DFT results

Sr2Li2HfSe5 (space group C2/m)
functional: BEEF-vdW
cell volume per atom: 25.1 Å3/atom

RuAl (space group P4_2/mmc)
functional: DFT-r2SCAN
cell volume per atom: 14.0 Å3/atom
observed: RuAl (Pm-3m): volume = 13.39 Å³/atom (diffraction)

CdZn2S3 (space group P3m1), biaxial ε∥ = +2.4%, (11-20) plane
functional: DFT-PBEsol
cell volume per atom: 21.6 Å3/atom

ZnInNO (space group Pmc21)
functional: vdW-DF3-opt1
cell volume per atom: 13.8 Å3/atom